crystal & symmetry & system & method & remark & result & observed \\
\hline
CsYTe$_2$ & P6$_3$/mmc & - & the study of doping limits (r²SCAN+rVV10, against HSE06's band edges) & - & p-type doping limit relative to the valence band maximum -0.62 eV; E$_{CBM}$ − E$_{pin}$ for n-type doping -1.07 eV & - \\
Ruddlesden-Popper distrontium titanate & - & NSP calculation & r2SCAN & - & formation energy from the elements -3.35 eV/atom & Sr2TiO4 (I4/mmm): formation enthalpy -2288 kJ/mol (298 K, Kubaschewski's thermochemical tables) \\
ordered CsSn$_{0.5}$Ge$_{0.5}$Br$_3$ (2$\bar{1}$$\bar{1}$3) & R3 & - & r²SCAN+rVV10 & - & surface energy γ 0.21 J/m^2 & - \\
Na$_8$As$_2$S & C2/m & - & r²SCAN+rVV10 & - & mass density 2.36 g/cm³; ΔE vs. competing phases 34 meV atom⁻¹; atomization energy per atom 2.37 eV/atom & - \\
Ti$_{16}$O$_{31}$ & C2/m & - & r2SCAN & - & shear modulus 55 GPa; Young's modulus E 149 GPa & - \\
WRe2Rh3 & P2/c & - & r2SCAN & - & shear modulus 194 GPa; Young's modulus E 489 GPa & - \\
NbPS & Immm & - & r2SCAN & - & bulk elastic modulus 150 GPa & - \\
LaRu$_3$Si$_2$ & P6/mmm & - & r2SCAN & - & mass density 8.27 g/cm³; ΔE vs. competing phases 94 meV atom⁻¹; atomization energy per atom 6.05 eV/atom; density of states at the Fermi level 0.26 per eV per atom & - \\
Si$_{15}$As$_{16}$P$_2$S$_{15}$ & P1 & - & G0W0 with spin-orbit coupling & - & calculated band gap 1.00 eV & - \\
CdZn(NH$_2$)F$_3$ & P2$_1$ & - & HSE06 & - & magnetization M 0.00 Bohr magnetons per atom & - \\
KNiBO$_3$ & P2$_1$3 & - & r²SCAN+U & - & mass density 3.30 g/cm³; ΔE vs. competing phases 70 meV atom⁻¹ & - \\
LuWN3 & C2/c & - & LDA & - & magnetization M 0.00 Bohr magnetons per atom & - \\
Tc$_8$Pt$_{32}$C & R$\bar{3}$m & NSP calculation & r2SCAN & - & formation energy from the elements -0.05 eV/atom & - \\
Cu2InAlTe4 & I-4 & interstitial H & the study of a defect (r²SCAN, against HSE06's band edges) & - & defect formation energy at mid-gap under the most favorable growth conditions 1.78 eV & - \\
PaHfC2 & R-3m & - & r2SCAN & - & mass density 12.41 g/cm³; ΔE vs. competing phases 47 meV atom⁻¹; atomization energy per atom 7.78 eV/atom; density of states at the Fermi level 0.43 per eV per atom & - \\
Y$_6$Cu$_{16}$Zn$_7$ & Fm$\bar{3}$m & - & r2SCAN & - & mass density 7.33 g/cm³; ΔE vs. competing phases 19 meV atom⁻¹; atomization energy per atom 3.62 eV/atom; density of states at the Fermi level 0.49 per eV per atom & - \\
NbAsO$_4$ & P2$_1$/c & - & r²SCAN+rVV10 & - & E$_{exf}$ per unit area 32.9 meV/Å²; exfoliation energy without dispersion correction 16.4 meV/Å² & - \\
LiBe$_2$BS$_4$ & Pmn2$_1$ & - & a calculation of effective masses (r²SCAN on HSE06's structure, without spin-orbit coupling) & - & energy of the lowest opposite-spin conduction state above the conduction band minimum 0.00 eV; energy separation to the next conduction band at the CBM 1.26 eV; minimum VB1–VB2 splitting over states near the VBM 0.08 eV; minimum eigenvalue of the hole effective-mass tensor 0.36 m0; hole effective mass in the heaviest direction 1.77 m0; energy separation between the VBM and the opposite-spin valence band edge 0.00 eV & - \\
ordered Sn$_{0.75}$Ge$_{1.25}$S$_3$ & P2$_1$ & - & r2SCAN & - & formation energy from the elements -0.42 eV/atom & - \\
Ti$_4$Os$_5$Ge (12$\bar{2}$) & P2$_1$/m & - & r2SCAN & - & surface energy γ 2.91 J/m^2 & - \\
ordered Li$_4$Ba$_{1.5}$Ca$_{1.5}$Si$_2$N$_6$ & C2/m & - & r²SCAN+rVV10 & - & magnetization M 0.00 Bohr magnetons per atom & - \\
niobium dioxide bromide & Pnma & - & r²SCAN+rVV10 & - & shear modulus 31 GPa; Young's modulus E 76 GPa & - \\
RaCO3 & Pnma & (210) surface & r²SCAN+rVV10 & - & surface energy γ 0.53 J/m^2 & - \\
Mg$_6$Zn$_5$Ga$_2$Sb$_2$O$_{18}$F$_2$ & I$\bar{4}$ & - & HSE06 & - & calculated band gap 3.70 eV & - \\
PdPtHg2 & Cmcm & (131) surface & r2SCAN & - & surface energy γ 0.68 J/m^2 & - \\
KAl$_7$Si$_2$F$_{30}$ & C2/c & - & HSE06 & - & calculated E$_g$^dir 9.44 eV & - \\
Mo$_3$Ga$_2$ & P4/mbm & - & r2SCAN & - & V/N 15.1 Å^3/atom & - \\
TaWCoTl & I4/mmm & - & r2SCAN & - & shear modulus 70 GPa; Young's modulus E 179 GPa & - \\
HgZn$_2$BeTe$_4$ & P$\bar{4}$m2 & - & r²SCAN+rVV10 & - & bulk elastic modulus 52 GPa & - \\
Zr$_2$Ge (211) & I4/mcm & - & r2SCAN & - & surface energy γ 1.94 J/m^2 & - \\
TlLuO$_2$ & R$\bar{3}$m & - & r²SCAN+rVV10 & - & shear modulus 47 GPa; Young's modulus E 122 GPa & - \\
Ba$_3$(O$_2$)$_7$ & Cmmm & - & PBEsol & the magnetic order is undecided & largest local moment 0.42 Bohr magnetons; saturation magnetization 0.00 T; Fermi-level spin polarization magnitude 0.00 %; min(E$_{non}$-FM) − E$_{FM}$ -1 meV per magnetic atom & - \\